| formula | space group | case | expt. | theory | remark | result |
|---|---|---|---|---|---|---|
| CaLa₂SnO₆ | #148 | - | - | RPBE | doubtful: it includes the strain energy of another functional's geometry | formation energy -2.6 eV/atom |
| Al₄GeO₈ | #12 | - | - | PBEsol | - | electron effective mass 0.41 m₀ |
| InSc₃O₆ | #6 | - | - | PBEsol | doubtful | hole conductivity effective mass (directional harmonic mean) 1.266 m₀ |
| cadmium metagermanate | #167 | (0001) in-plane biaxial strain of -1% | - | PBEsol | doubtful | orientationally averaged electronic relative permittivity εr,∞ 5.087; zero-frequency electronic refractive index (directional average) 2.255 |
| LiLaBi₂ | #129 | ε_[110] = +0.75%, uniaxial | - | r2SCAN | - | lattice parameter a 4.527 Å; unit-cell parameter c 11.23 Å; density ρ 8.139 g/cm^3; average nearest-neighbor distance 3.083 Å; d_min(Li–first shell) 2.879 Å; d_max from Li to its first coordination shell 3.680 Å |
| hexagonal tungstic oxide | #191 | - | - | PET-OMAD-S (machine-learned potential) | - | isotropic shear modulus μ (Hill approximation) 111.2 GPa; aggregate Young's modulus Y (VRH) 275.7 GPa; stiffness matrix element C11 370.6 GPa; stiffness matrix element C12 86.04 GPa; stiffness matrix element C13 30.89 GPa; stiffness matrix element C33 567.8 GPa |
| Cu₂GaAlO₄ | #10 | pressurized to 7.5 GPa | - | PBE | - | d_max from O to its first coordination shell 1.994 Å; relative volume change -4.429 % |
| GdCo₄Al | #191 | - | - | PBE+U | - | formation energy -0.3 eV/atom |
| YC6 | Pm-3m | - | - | PBEsol | - | formation energy 2.0 eV/atom |
| α-magnesium bismuthide | - | - | - | BLYP+D3(BJ) | - | volume per atom 27 Å³/atom |
| V₃S₄Se₂ | #164 | - | - | LDA (VWN) | - | computed electronic band gap 0.0 eV |
| GaHO₂ | - | nanosheet | - | HSEsol | - | computed minimum vertical band gap 4.269 eV |
| PtAgRu₃ | #160 | - | - | PBEsol | - | computed electronic band gap 0.0 eV |
| TiTaWCo₉ | #156 | - | - | EAM (force field) | - | lowest optical phonon frequency at Γ (imaginary shown as negative) 61.91 cm-1 |
| HfNb3N4 | P-6m2 | -2.25% biaxial strain in the (10-10) plane | - | PBEsol | - | volume per atom 10 Å³/atom |
| TaVO₅ | #63 | pressurized to 6 GPa | TaVO5 (Pnma) at ambient pressure: volume = 16.19 Å³/atom (diffraction) | r2SCAN | - | volume per atom 15 Å³/atom |
| Cd₆S₅Se | #156 | - | - | PBE+D3(BJ) | - | hole conductivity effective mass (directional harmonic mean) 0.354 m₀ |
| PdCo₂Ni | #11 | (100) in-plane biaxial strain of +1% | - | PBEsol | - | magnetization M 1.1 μB per atom |
| EuSmB₁₂ | #225 | - | - | PBE+U | - | lattice parameter a 8.289 Å |
| CoNi₂Si₆ | #139 | - | - | PBEsol | - | lattice parameter a 3.785 Å; unit-cell parameter c 15.99 Å; density ρ 5.000 g/cm^3; average nearest-neighbor distance 2.302 Å |
| Ga₃AlP₄ | #38 | - | - | LDA | - | hole conductivity effective mass (directional harmonic mean) 0.233 m₀ |
| TiSiC₂ | #160 | under biaxial strain of +2% in the (0001) plane, other dimensions fixed | - | PET-MAD-S 1.6+D3(BJ) (machine-learned potential) | - | elastic strain energy 12.71 meV atom⁻¹; average in-plane stress (σxx + σyy)/2 (tensile > 0) 8.361 GPa |
| wurtzite indium(III) nitride | - | - | volume = 15.39 Å³/atom (diffraction) | MACE-MPA-0+D3(BJ) (machine-learned potential) | - | volume per atom 16 Å³/atom |
| GeSi₈C₃ | #8 | +2% strain along the [001] axis, no transverse cell relaxation | - | rev-vdW-DF2 | - | computed electronic band gap 0.0 eV |
| CdZn₇S₈ | #156 | shear strain of +1.8% between the [0001] and [11̄00] directions | - | r2SCAN | without LO-TO splitting | ω_max(Γ) 348 cm-1 |
| fcc Fe | Fm-3m | - | Young's modulus = 120 GPa (austenite (fcc), 1185 K, dynamic technique), C11 = 154 GPa (fcc, 1428 K), C12 = 122 GPa (γ (fcc), single crystal, 1428 K, adiabatic, approximate), C44 = 77 GPa (γ (fcc), single crystal, 1428 K, adiabatic, approximate); Fe (Im-3m): shear modulus = 83 GPa (298 K), Poisson's ratio = 0.28 (welded) | PET-OMat-S (machine-learned potential) | not the ground state | isotropic shear modulus μ (Hill approximation) 99.28 GPa; aggregate Young's modulus Y (VRH) 226.6 GPa; stiffness matrix element C11 164.8 GPa; stiffness matrix element C12 75.64 GPa; stiffness matrix element C44 168.3 GPa; polycrystalline Poisson's ratio ν (Hill average) 0.141 |
| potassium wolframate | #12 | pressurized to 6 GPa | - | PBEsol | - | computed minimum vertical band gap 5.164 eV |
| SiO2 | Fddd | -0.5% biaxial strain in the (001) plane | unstrained SiO2 (P42/mnm): optical gap = 8.75 eV (single crystal, 290 K, optical absorption threshold) | r2SCAN | - | computed minimum vertical band gap 6.324 eV |
| calcium sulphate | #31 | - | CaSO4 (Cmcm): formation enthalpy = -1434 kJ/mol (high-temperature oxide melt solution calorimetry) | SevenNet-l3i5 (machine-learned potential) | - | formation energy -2.2 eV/atom |
| titania | #137 | keeping the ZrO₂ lattice | unstrained TiO2 (phase not stated): band gap = 3.2 eV | B3LYP | - | computed electronic band gap 3.5 eV |
| Ge₂Ga₂S₅ | #164 | - | - | LDA | - | electronic density of states near the Fermi level (within about 0.2 eV) 0.133 states/eV per atom |
| Sr₂MnSbO₆ | #139 | - | - | PBE+U | - | magnetization M 0.4 μB per atom |